First-principles data

Within r2SCAN, GaSc2N3 in Immm (-1.2% (001) biaxial strain) is found to have an a-axis lattice constant of 3.088 angstrom, a lattice parameter b of 4.438 angstrom, a cell parameter along the c axis of 9.338 angstrom, a density of 5.233 g/cc, a mean nearest-neighbor separation of 2.169 angstrom and a shortest bond length from Ga to its first coordination sphere of 2.154 angstrom.
InLiTe2 in P-3m1 (pressurized to 4 GPa) was studied in HSE06, where its a-axis lattice constant equals 4.129 angstrom, its cell parameter along the c axis equals 6.644 angstrom, its density equals 6.382 g/cc, its mean nearest-neighbor separation equals 2.893 angstrom, its shortest bond length from In to its first coordination sphere equals 2.932 angstrom and its d_max from In to its first coordination shell equals 2.932 angstrom. In experiments on InLiTe2 (tetragonal, I-42d) at ambient pressure, the density is 4.87 g/cm³.
Within r²SCAN+D3(BJ), ordered In0.75Ga0.25Se0.5S0.5 in R3m is found to have an a-axis lattice constant of 3.875 angstrom, a cell parameter along the c axis of 49.20 angstrom, a density of 4.953 g/cc, a mean nearest-neighbor separation of 2.537 angstrom, a shortest bond length from S to its first coordination sphere of 2.523 angstrom and a d_max from S to its first coordination shell of 2.525 angstrom.
WTa5 in Cmmm was studied in r2SCAN, where its a-axis lattice constant equals 4.635 angstrom, its lattice parameter b equals 13.99 angstrom, its cell parameter along the c axis equals 3.265 angstrom, its density equals 17.08 g/cc and its mean nearest-neighbor separation equals 2.811 angstrom.
Within PBEsol, CoLi2Sr2O2S2 in I4/mmm (uniaxial strain ∥ [001]: +1.5%) is found to have an a-axis lattice constant of 3.802 angstrom, a cell parameter along the c axis of 19.35 angstrom, a density of 4.086 g/cc, a mean nearest-neighbor separation of 2.282 angstrom, a shortest bond length from O to its first coordination sphere of 1.901 angstrom and a d_max from O to its first coordination shell of 1.901 angstrom.
RbBrF2 in P6_3/mmc (+2% (0001) biaxial strain) was studied in HSE06, where its a-axis lattice constant equals 4.684 angstrom, its cell parameter along the c axis equals 12.01 angstrom, its density equals 2.961 g/cc, its mean nearest-neighbor separation equals 2.194 angstrom, its shortest bond length from Br to its first coordination sphere equals 1.958 angstrom and its d_max from Br to its first coordination shell equals 1.958 angstrom.
Au5Cr in Cmmm (-2.25% (001) biaxial strain) was studied in r2SCAN, where its a-axis lattice constant equals 4.062 angstrom, its lattice parameter b equals 12.03 angstrom, its cell parameter along the c axis equals 4.168 angstrom, its density equals 16.91 g/cc, its mean nearest-neighbor separation equals 2.828 angstrom and its shortest bond length from Cr to its first coordination sphere equals 2.823 angstrom.
Within PBEsol, PbAgBr3 in Pm is found to have an a-axis lattice constant of 5.915 angstrom, a lattice parameter b of 4.420 angstrom, a cell parameter along the c axis of 7.439 angstrom, a density of 5.154 g/cc, a mean nearest-neighbor separation of 2.769 angstrom and a mean Br NN distance of 2.746 angstrom.
Within HSE06, Cu2SrO2 in I4_1/amd is found to have an a-axis lattice constant of 5.498 angstrom, a cell parameter along the c axis of 9.791 angstrom, a density of 5.536 g/cc and a mean nearest-neighbor separation of 1.962 angstrom. Experimentally, it has a = 5.469, c = 9.826 Å (powder) and a density of 5.51 g/cm³ (single crystal, direct density measurement).
Within r2SCAN, Al2GaAs2Sb in Imm2 (+3.6% (010) biaxial strain) is found to have an a-axis lattice constant of 4.277 angstrom, a lattice parameter b of 12.17 angstrom, a cell parameter along the c axis of 6.037 angstrom, a density of 4.177 g/cc, a mean nearest-neighbor separation of 2.519 angstrom and a shortest bond length from Al to its first coordination sphere of 2.487 angstrom.
Within HSE06, pyrite-type SnO2 (uniaxial strain ∥ [111]: +0.5%) is found to have an a-axis lattice constant of 5.091 angstrom, a density of 7.588 g/cc, a mean nearest-neighbor separation of 2.076 angstrom, a shortest bond length from Sn to its first coordination sphere of 2.075 angstrom, a d_max from Sn to its first coordination shell of 2.084 angstrom and a mean transverse normal strain of -0.135 %. Experimentally, unstrained SnO2 (cassiterite, P42/mnm) has a density of 6.99 g/cm³ (gem-quality mineral).
Within r2SCAN, Sc2CuO in R3m (-1.5% (0001) biaxial strain) is found to have an a-axis lattice constant of 3.120 angstrom, a cell parameter along the c axis of 20.34 angstrom, a density of 4.926 g/cc, a mean nearest-neighbor separation of 2.356 angstrom, a shortest bond length from Sc to its first coordination sphere of 2.214 angstrom and a d_max from Sc to its first coordination shell of 2.288 angstrom.
Within HSE06+D3, HRhS2 in Pmn21 (-1% biaxial strain in the (010) plane) is found to have an a-axis lattice constant of 3.490 angstrom, a lattice parameter b of 7.896 angstrom, a cell parameter along the c axis of 4.543 angstrom, a density of 4.457 g/cc, a mean nearest-neighbor separation of 1.831 angstrom and a shortest bond length from Rh to its first coordination sphere of 2.322 angstrom.
Within r²SCAN+D3(BJ), V3S2 in I4/mmm (pressurized to 6 GPa) is found to have an a-axis lattice constant of 3.047 angstrom, a cell parameter along the c axis of 14.30 angstrom, a density of 5.428 g/cc, a mean nearest-neighbor separation of 2.362 angstrom, a shortest bond length from S to its first coordination sphere of 2.349 angstrom and a d_max from S to its first coordination shell of 2.412 angstrom.
Ba2Sr2Cu in P4/mmm was studied in r2SCAN, where its a-axis lattice constant equals 6.271 angstrom, its cell parameter along the c axis equals 6.407 angstrom, its density equals 3.384 g/cc and its mean nearest-neighbor separation equals 3.409 angstrom.
Within r2SCAN, PtCoF6 in R-3 (pressurized to 3 GPa) is found to have an a-axis lattice constant of 4.851 angstrom, a cell parameter along the c axis of 13.62 angstrom, a density of 6.606 g/cc, a mean nearest-neighbor separation of 1.956 angstrom and an average Pt-site bond length (6 nearest neighbors) of 1.952 angstrom. Measurements on PtCoF6 (LiSbF6 type, R-3) at ambient pressure find a = 5, c = 13.82 Å (powder) and a density of 6.09 g/cm³ (powder).